mercury indium telluride HgIn₂Te₄ (R3, No. 146), temperature: 600, bands: hse06, carriers: holes, doping: 19 by AMSET without the carriers' screening of phonons (r2SCAN's bands fitted to HSE06's, with spin-orbit coupling) => S (AMSET, p = 10¹⁹ cm⁻³, T = 600 K) 401 μV K⁻¹, peak thermoelectric power factor (PF) for holes calculated with AMSET at 600 K 6.3 μW/(cm K²), peak thermoelectric power factor (PF) for holes along the most favorable axis calculated with AMSET at 600 K 8.8 μW/(cm K²), AMSET p-type PF_best/PF_worst at 600 K and the optimal doping for the best axis 1.7, peak p-type ZT at 600 K with an assumed lattice thermal conductivity 0.32
barium thorium telluride Ba₂ThTe₄ (Pbam, No. 55) by r2SCAN+rVV10 => net magnetization 0.00 μ_B/atom
zirconium tin oxide ZrSn₃O₈ (Pmn2₁, No. 31) by r²SCAN => theoretical density 6.48 g/cm^3, formation energy ΔE_cp relative to the most competing phases 18 meV/atom, atomization energy per atom 5.50 eV/atom
PdCu3Zn4 (I4/mmm) by r²SCAN => theoretical density 9.00 g/cm^3, formation energy ΔE_cp relative to the most competing phases 11 meV/atom, atomization energy per atom 2.93 eV/atom, total density of states (TDOS) at E_F 0.24 per eV per atom
strontium rhodium oxide Sr₂RhO₄ (I4₁/acd, No. 142) by r²SCAN => bulk elastic modulus 134 GPa
PbMg₄GeV₂O₁₂ (I4̄2d, No. 122) by r²SCAN => E_form -2.53 eV/atom
Hg2MoO4 (P2/c) by r2SCAN+rVV10 => static k value 15.9
cesium mercury tin telluride Cs₂HgSnTe₄ (I4̄2m, No. 121), temperature: 300 by Boltzmann equation in PET-MAD, on a structure that the potential relaxed and DFT didn't => proportion of lattice thermal conductivity due to interband phonon tunnelling at 300 K (Boltzmann transport, machine-learned interatomic potential) 11.89 %, fraction of the scattering of heat-carrying phonons arising from four-phonon (4ph) processes at 300 K in a Boltzmann transport calculation with a machine learning interatomic potential (MLIP) 13.3 %, phonon mean free path at which the normalized cumulative κ_L reaches 0.5 (BTE with an MLFF, T = 300 K) 10.9 nm, phonon thermal conductivity along a at 300 K from the BTE with MLIP force constants 0.41 W/m-K, κ_L along b at 300 K (BTE, MLIP) 0.41 W/m-K, lattice thermal conductivity along the c axis at 300 K (BTE, MLIP) 0.86 W/m-K
CuNi4O5 (P-1) by r2SCAN+U+rVV10 => largest site-resolved magnetic moment 1.65 Bohr magnetons, magnetization 0.00 T
Ti3SiC2 (P63/mmc) by phonons alone in r2SCAN, at 300 K => electron mean free path λ at 300 K (r2SCAN) 9.0 nm
Ca₂SnSiO₄Br₂ (P1̄, No. 2) by r2SCAN+rVV10 => computed band gap 4.16 eV
Cu₂ZrTe₂Se (C2/m, No. 12), (201̄) facet by r²SCAN => ionisation energy 4.77 eV
YTe2Se (Cmcm) by vdW-DF3-opt2 => theoretical density 6.35 g/cm^3, formation energy ΔE_cp relative to the most competing phases 24 meV/atom, total density of states (TDOS) at E_F 0.17 per eV per atom
Hg₂GaTe₃I (Cm, No. 8) by r2SCAN+rVV10 => volume 35.1 A^3/atom
LaB₃O₆ (P2₁, No. 4) by HSE => computed band gap 7.19 eV
Ta3Be2GaC (P3m1) by r²SCAN => theoretical density 11.12 g/cm^3, formation energy ΔE_cp relative to the most competing phases 311 meV/atom, atomization energy per atom 6.15 eV/atom, total density of states (TDOS) at E_F 0.31 per eV per atom
K₄ZnMnV₄O₁₄ (P4₂/m, No. 84) by r2SCAN+U => shear modulus μ 17 GPa, elastic modulus 43 GPa
Zn2MnO3 (Cmc21) by HSE06+D3 => ω_max(Γ) in HSE06 without LO-TO splitting 553 cm⁻¹, fraction of the total IR intensity in the strongest line (HSE06) 34 %, integrated molar absorption coefficient of the strongest IR line at the HSE06 level 1027 km/mol per formula unit, volume-normalized sum of all IR mode intensities calculated with HSE06 41.42 km/mol per Å³
Zn₃AsI₃ (Pmm2, No. 25) by r²SCAN => ε_∞ (r2SCAN) 5.68
Mg2Al3Si5 (P4/mmm), (101) surface by r²SCAN (remark: perhaps lowered by a distortion) => E_surf 0.48 J m⁻²
Y-Mg-Zr compound YMg₃Zr₄ (P4mm, No. 99) by r²SCAN => volume 24.1 A^3/atom
Mo₁₀Si₅P (I422, No. 97) by r²SCAN => net magnetization 0.00 μ_B/atom
niobium iron antimonide Nb₄Fe₅Sb₄ (P4̄3m, No. 215) by r²SCAN => theoretical density 8.77 g/cm^3, formation energy ΔE_cp relative to the most competing phases 139 meV/atom, atomization energy per atom 4.65 eV/atom, total density of states (TDOS) at E_F 0.15 per eV per atom
ZnWO4 (P2/c) by r2SCANh => static k value 17.3; vs measured: static permittivity 15 (microwave permittivity)